First-principles data

formula  symmetry  case  method  remark  result  lab value
V2W  Fd-3m, No. 227  -  r2SCAN  -  lattice constant a 6.960 angstrom  -
hexagonal Ge2Bi2Te5  -  -  r2SCAN+rVV10  -  lattice constant a 4.301 angstrom; c 17.47 angstrom  a = 4.286, c = 17.35 Å (trigonal)
ZnAl2O4 spinel  Fd-3m  -  HSE06  -  lattice constant a 8.081 angstrom  a = 8.1 Å (H1_1 (spinel type), diffraction)
Sr3Ta2TiO9  P-3m1, No. 164  -  r2SCAN  -  lattice constant a 5.648 angstrom; c 6.921 angstrom  -
Hf2PtS4Se2  P3m1, No. 156  As(Se) defect (next to 3 Hf), 12.5% As  r2SCAN+D3(BJ)  -  lattice constant a 3.637 angstrom; c 17.25 angstrom; average nearest-neighbor distance at the 3-coordinate dopant site 2.671 angstrom; ΔV_atom/V_atom -0.890 %  -
In2Au2Sn  P21/m  -  r2SCAN  -  lattice constant a 4.750 angstrom; b 4.763 angstrom; c 11.01 angstrom; density ρ 10.13 g/cm^3; average distance from each atom to its closest neighbor 2.794 angstrom; interaxial angle β in the conventional cell 102.3 degrees  -
Mg2Si  Pnma, No. 62  -  r2SCAN  -  lattice constant a 7.006 angstrom; b 4.189 angstrom; c 7.993 angstrom; density ρ 2.171 g/cm^3; average distance from each atom to its closest neighbor 2.686 angstrom; shortest nearest-neighbor distance 2.634 angstrom  Mg2Si (Fm-3m): density 1.98 g/cm³ (300 K)
BaGaAl  P-6m2, No. 187  -  r2SCAN  -  lattice constant a 4.472 angstrom; c 5.201 angstrom; density ρ 4.315 g/cm^3; average distance from each atom to its closest neighbor 2.943 angstrom; shortest nearest-neighbor distance 2.582 angstrom  -
HfMnRhGe  F-43m, No. 216  -  HSE06  -  lattice constant a 6.133 angstrom; density ρ 11.78 g/cm^3; average distance from each atom to its closest neighbor 2.655 angstrom; average distance between Hf and its 8 nearest neighbours 2.655 angstrom  -
Cu2HgSiS4  Pmn21  Ga substituting for Cu, 1 in 8  r2SCAN  -  lattice constant a 7.949 angstrom; b 6.360 angstrom; c 6.254 angstrom; average nearest-neighbor distance at the 4-coordinate dopant site 2.326 angstrom; ΔV_atom/V_atom 2.847 %  -
ordered Sn0.3Ge0.6Si0.1  Cm, No. 8  Al(Ge) defect (site 2 of 6), 1 in 18  r2SCAN  -  lattice constant a 13.87 angstrom; b 4.188 angstrom; c 10.29 angstrom; average nearest-neighbor distance at the 4-coordinate dopant site 2.491 angstrom; ΔV_atom/V_atom 0.195 %  -
ZnSiO3  R3m, No. 160  -  r2SCAN  -  lattice constant a 3.128 angstrom; c 16.62 angstrom  -
NbW3Se6Te2  P3m1, No. 156  As(Te) defect (site 1 of 2), 1 in 6  r2SCAN+rVV10  -  lattice constant a 3.394 angstrom; c 26.40 angstrom; average nearest-neighbor distance at the 3-coordinate dopant site 2.545 angstrom; ΔV_atom/V_atom -0.949 %  -
Fe3Al2Si3  P-1, No. 2  Tl(Al) defect (15-fold site), 1 in 8  r2SCAN  -  lattice constant a 4.579 angstrom; b 6.329 angstrom; c 7.489 angstrom; average nearest-neighbor distance at the 15-coordinate dopant site 2.851 angstrom; ΔV_atom/V_atom 2.425 %  -
ordered W0.5Mo0.5Se1.5Te0.5  P-6m2, No. 187  P(Se) defect (site 2 of 3), 1 in 18  r2SCAN+rVV10  -  lattice constant a 3.357 angstrom; c 26.63 angstrom; average nearest-neighbor distance at the 3-coordinate dopant site 2.409 angstrom; ΔV_atom/V_atom -0.717 %  -
half-Heusler TiPtGe  F-43m, No. 216  Na(Ge) defect, 1 in 8  r2SCAN  -  lattice constant a 5.981 angstrom; average nearest-neighbor distance at the 4-coordinate dopant site 2.667 angstrom; ΔV_atom/V_atom 1.695 %  -
Mo2GaC MAX phase  -  -  r2SCAN  -  lattice constant a 3.056 angstrom; c 13.09 angstrom  a = 3.01, c = 13.18 Å (MAX phase)
Zr2Ti4MoN7  P-1, No. 2  -  r2SCAN  -  lattice constant a 4.370 angstrom; b 5.354 angstrom; c 6.883 angstrom  -
Rb4Zn2PbSn  Amm2, No. 38  -  PBEsol  -  lattice constant a 6.637 angstrom; b 11.30 angstrom; c 8.213 angstrom; density ρ 4.306 g/cm^3; average distance from each atom to its closest neighbor 3.195 angstrom; average distance between Zn and its 2 nearest neighbours 2.614 angstrom  -
Ba5P4  Cmce, No. 64  K(Ba) defect (14-fold site), 1 in 20  r2SCAN  -  lattice constant a 16.62 angstrom; b 8.368 angstrom; c 8.450 angstrom; average nearest-neighbor distance at the 14-coordinate dopant site 3.737 angstrom; ΔV_atom/V_atom -0.742 %  -
HfFeCoGa  F-43m, No. 216  Ni(Co) defect, 1 in 8  r2SCAN  -  lattice constant a 5.963 angstrom; average nearest-neighbor distance at the 8-coordinate dopant site 2.594 angstrom; ΔV_atom/V_atom 0.243 %  -
Sc8GaB18  R-3m, No. 166  far pair  r2SCAN  -  lattice constant a 9.364 angstrom; c 21.18 angstrom; minimum distance between the two gallium atoms 5.407 angstrom  -
L12 NbRu3  Pm-3m, No. 221  Ir(Nb) defect, 1 in 8  r2SCAN  -  lattice constant a 3.864 angstrom; average nearest-neighbor distance at the 12-coordinate dopant site 2.678 angstrom; ΔV_atom/V_atom -0.579 %  -
monoclinic ZnAs2  -  -  r2SCAN  -  lattice constant a 9.266 angstrom; b 7.700 angstrom; c 8.025 angstrom; interaxial angle β in the conventional cell 102.5 degrees  a = 9.287, b = 7.691, c = 8.01 Å (X-ray diffraction, on the paper's own axes)
VIr2Te6  C2/m, No. 12  -  r2SCAN  -  lattice constant a 20.06 angstrom; b 4.050 angstrom; c 5.551 angstrom; density ρ 8.847 g/cm^3; average distance from each atom to its closest neighbor 2.661 angstrom; interaxial angle β in the conventional cell 91.17 degrees  -
CaAuIn2  Cmcm, No. 63  Na(Ca) defect, 1 in 8  r2SCAN  -  lattice constant a 4.571 angstrom; b 10.83 angstrom; c 7.629 angstrom; average nearest-neighbor distance at the 13-coordinate dopant site 3.377 angstrom; ΔV_atom/V_atom -0.128 %  -
AuAl  Pnma, No. 62  Ga(Au) defect, 6.25% Ga  r2SCAN  doubtful: the cells may differ in a second way, such as a distortion that only some of them made, so their differences needn't come from the stated change  lattice constant a 6.425 angstrom; b 3.395 angstrom; c 6.299 angstrom; average nearest-neighbor distance at the 10-coordinate dopant site 2.830 angstrom; ΔV_atom/V_atom -0.543 %  -
Sc3ZrSb2  P-4m2, No. 115  -  r2SCAN  -  lattice constant a 4.239 angstrom; c 7.792 angstrom  -
Pd7Au3Zn2  Fmmm, No. 69  Hg(Zn) defect, 1 in 6  r2SCAN  -  lattice constant a 5.710 angstrom; b 7.600 angstrom; c 17.14 angstrom; average nearest-neighbor distance at the 12-coordinate dopant site 2.846 angstrom; ΔV_atom/V_atom 1.208 %  -
KTaO3  C2/m, No. 12  Zr(Ta) defect, 1 in 6  HSE06  -  lattice constant a 10.81 angstrom; b 3.861 angstrom; c 7.551 angstrom; average nearest-neighbor distance at the 6-coordinate dopant site 2.108 angstrom; ΔV_atom/V_atom 2.228 %  -
delafossite CuInO2  R-3m  Ti substituting for Cu, 1 in 7  r2SCAN  -  lattice constant a 3.308 angstrom; c 17.54 angstrom; average nearest-neighbor distance at the 2-coordinate dopant site 1.929 angstrom; ΔV_atom/V_atom 1.325 %  -
ordered BaPd3Ga0.5Al0.5  R-3, No. 148  -  PBEsol  -  lattice constant a 6.639 angstrom; c 16.36 angstrom; density ρ 8.059 g/cm^3; average distance from each atom to its closest neighbor 2.627 angstrom; shortest nearest-neighbor distance 2.470 angstrom  -